Computed values

HSEsol gives a sheet of LiAlP2S6 (space group C2/c) (1 layer) a computed electronic band gap of 3.9 eV.
rVV10 predicts that thallium(III) oxychloride (TlOCl) (space group #59) has a computed electronic band gap of 0.4 eV.
hybrid DFT (HSE06) gives the (010) face of IrV5 (space group #65) (6.2 Å thin film) a computed electronic band gap of 0.0 eV.
As measured, MoWS2Se2 (alloy, P63/mmc) has an optical gap of 1.74 eV (nanostructure, UV-Vis absorbance). HSE06+D3 gives MoWS2Se2 (space group #10) a computed electronic band gap of 1.4 eV.
hybrid DFT (HSE06) gives the (100) face of AlHg2AgS4 (space group #121) (11.5 Å thin film) a computed electronic band gap of 2.2 eV.
DFT-PBEsol predicts that the (110) surface of Ta5W (space group P4/mmm) (6.9 Å film) has a computed electronic band gap of 0.0 eV.
DFT (r2SCAN) predicts that the (100) face of Zn8Ta (space group #139) (16.3 Å thin film) has a computed electronic band gap of 0.0 eV.
DFT-PBEsol predicts that the (11-20) face of Al2InScN4 (space group #156) (8.3 Å thin film) has a computed electronic band gap of 1.5 eV.
DFT (r2SCAN) gives a (10-10) film of Zr6CO2 (about 15 Å thick (on the ordered crystal's own axes), with S for the outermost O) a computed electronic band gap of 0.0 eV.
hybrid DFT (HSE06) gives the (001) face of Sn2PdLa8 (space group #12) (19.3 Å thin film) a computed electronic band gap of 0.0 eV.
DFT (LDA) gives Pd2SeS3 (space group #4) a computed electronic band gap of 0.0 eV.
hybrid DFT (HSE06) predicts that NiV5 (space group #65) has a computed electronic band gap of 0.0 eV.